DFT results

Compound & Symmetry & System & Theory & Remark & Result & measured \\
\hline
tetragonal Ca1 Hf2 Mg1 P4 & P4/mmm & neutral interstitial Ca, 32-atom cell, from the pure elements & PBE & - & formation energy 1.1 eV & - \\
monoclinic Al3 Co1 Ni1 Pt1 & C2/m & Au-on-Pt substitution, 1 in 4 & r2SCAN & - & density of states within about 0.4 eV of the Fermi level 0.329 states/eV per atom; spin polarisation near the Fermi level -28.96 %; largest spin moment on one atom 1.328 μB & - \\
cubic double perovskite Ba2ZnWO6 & - & neutral Zn monovacancy, 40-atom cell & r2SCAN & - & net spin moment of the cell 2.001 μB; largest spin moment on one atom 0.168 μB & - \\
tetragonal Si2 Ta1(001) slab & I4/mmm & 12.3 Å film & BLYP & - & density of states at the Fermi level 0.345 states/eV per atom & - \\
monoclinic ordered In0.25Ga0.25Al0.5As0.5Sb0.5 & Pm & Sn-on-Al substitution (next to 3 As and 1 Sb), under +1.2% of biaxial strain in the (001) plane (on the ordered crystal's own axes), 1 in 8 & PBE & - & lattice constant a 7.487 Å; lattice constant b 4.358 Å; lattice constant c 7.550 Å; mean distance from the doped site to its 4 nearest neighbours 2.805 Å; change in volume per atom 0.458 % & - \\
chalcopyrite AgGaSe2(110) slab & I-42d & 4.3 Å film & HSE06@PBE & - & calculated band gap 3.1 eV & bulk AgGaSe2 (I-42d): band gap = 1.83 eV \\
monoclinic S1 Se1 W1 & Pm & 2D form, 4 layers & optB86b-vdW & - & calculated band gap 0.6 eV & S1 Se1 W1 (P3m1): optical gap = 1.89 eV (film, 1 layer, 4 K, reflectance contrast and photoluminescence) \\
SiGe & P3m1 & P substituting for Ge, 1 in 18 & PBE & doubtful & net spin moment of the cell 0.498 μB; largest spin moment on one atom 0.012 μB & - \\
Ta6AlSiC4 & P-6m2 & neutral Ta vacancy (site 3 of 3), 48-atom cell & PBEsol & - & density of states within about 0.4 eV of the Fermi level 0.317 states/eV per atom & - \\
orthorhombic ordered Sn0.5Ge0.5Se & Pmc2_1 & 2D form, 3 layers & HSE06@PBE & doubtful & electron affinity 4.1 eV & - \\
monoclinic Ti1 W4(100) slab & C2/m & 12.8 Å film & MACE-MPA-0 (machine-learned potential) & - & surface energy 3.7 J/m2 & - \\
tetragonal ordered Cs0.5Li0.5Br(100) slab & P4/nmm & 7.8 Å film & PBE+D3 & - & ionization potential 5.8 eV & - \\
Ag & - & film with its surfaces parallel to the (111) planes, about 7 Å thick, with Fe for the outermost Ag & PBE & - & magnetic moment 2.1 μB/atom & - \\
HInO2 & Pmn21 & (100) surface, 4.9 Å film & LDA & - & calculated smallest direct gap 1.563 eV & HInO2 (Pmn21): optical gap = 3.7 eV (at an unstated temperature, by diffuse reflectance, on a powder) \\
Na2MgMn3O8 & R-3m & - & PBE & - & formation energy -1.9 eV/atom & - \\
hexagonal C1 Nb2 O1 & P-6m2 & - & PBE & - & formation energy -1.2 eV/atom & - \\
orthorhombic C5 Si4 Ta1 & Imm2 & P-on-Si substitution (site 2 of 2), 12.5% P & r²SCAN+SOC & - & density of states within about 0.4 eV of the Fermi level 0.208 states/eV per atom & - \\
trigonal Al1 As2 B2 P1 & P3m1 & neutral B antisite on the P site (site 1 of 2), 48-atom cell, from the pure elements & PBE & doubtful: it includes the strain energy of another functional's geometry & formation energy 2.0 eV & - \\
GeSnO4 & Cmmm & (010) surface, 6.6 Å film & rev-vdW-DF2 & doubtful: it includes the strain energy of another functional's geometry & surface energy 1.1 J/m2 & - \\
defect chalcopyrite HgIn2Te4 & I-4 & Zr-on-In substitution (site 1 of 2), 25% Zr & r2SCAN & - & lattice constant a 6.364 Å; lattice constant c 12.73 Å; mean distance from the doped site to its 4 nearest neighbours 2.780 Å; change in volume per atom 1.463 % & - \\
orthorhombic Ag1 Cd1 Cu1 & Cmcm & - & PET-OMat-S (machine-learned potential) & - & volume 17 Å³/atom & - \\
orthorhombic Ru2 Si3 W1 Zr3(010) slab & Amm2 & 17.8 Å film & PBE & - & mean distance to the nearest neighbour 2.579 Å; distance between the film's outermost nuclei 16.43 Å; shortest distance between two atoms 2.405 Å & - \\
CoNi2SiGe5 & Imm2 & - & LDA & - & density of states within about 0.4 eV of the Fermi level 0.371 states/eV per atom & - \\
W2Mo & Fmmm & (010) surface, 11.1 Å film & PBE & doubtful: it includes the strain energy of another functional's geometry & surface energy 3.1 J/m2 & - \\
tetragonal Au1 Cu1 Sn1(001) slab & I4/mmm & 13.0 Å film & PBE & - & work function 4.5 eV & - \\
monoclinic Bi1 O2 Rb1(001) slab & C2/c & 5.0 Å film & HSE06 & - & calculated smallest direct gap 3.458 eV & - \\
BaAg2Se2 & I4/mmm & neutral H interstitial, 25-atom cell & PBE & - & largest shift of a host atom 0.287 Å & - \\
monoclinic Al3 As3 Ga2 In1 P3 & Cm & Sn-on-P substitution (site 1 of 2), 1 in 9 & PBEsol & - & lattice constant a 6.969 Å; lattice constant b 11.97 Å; lattice constant c 6.948 Å; mean distance from the doped site to its 4 nearest neighbours 2.614 Å; change in volume per atom 2.034 % & - \\
trigonal ordered Zr0.5Hf1.5AlN & P3m1 & - & PBEsol & - & density of states within about 0.4 eV of the Fermi level 0.342 states/eV per atom & - \\
orthorhombic ordered Sn0.5Ge0.25Si0.25O2 & Cmmm & Sb-on-Ge substitution, 1 in 4 & SevenNet-l3i5 (machine-learned potential) & - & substitution energy 1.0 eV & - \\
orthorhombic Fe2 Ga1 N3 & Imm2 & - & PBE & - & volume 10 Å³/atom & - \\
monoclinic Na2CO3 & - & B-on-C substitution, 25% B & LDA & doubtful: the moment doesn't fit the electron count, so bands are partly filled on this k-mesh & net spin moment of the cell 0.896 μB; largest spin moment on one atom 0.282 μB & - \\